SiGe (Pmma), -1% biaxial strain in the (100) plane by Tersoff (force field) -> volume per atom 21.0 Å3/atom
α-Br3CsSn by MACE-MPA-0 (machine-learned potential) -> volume per atom 40.8 Å3/atom
InPbSi (P63/mmc) by r2SCAN -> volume per atom 24.7 Å3/atom
α-quartz O2Si (P3221), +2.25% uniaxial strain parallel to [0001] by PBEsol -> volume per atom 13.2 Å3/atom; vs observed: unstrained O2Si (P3221): volume 12.56 Å³/atom (298 K, diffraction)
ordered Ga0.25Al0.75Sb0.5As0.5 (Amm2) by PBE -> volume per atom 26.7 Å3/atom
BiSb3Te6 (Cm) by MACE-MPA-0+D3(BJ) (machine-learned potential) -> volume per atom 32.2 Å3/atom
BiNaO6Ti2 (C2/m) by PBE -> volume per atom 15.8 Å3/atom
AlBiO6Sc2 (P-6m2) by r2SCAN -> volume per atom 12.9 Å3/atom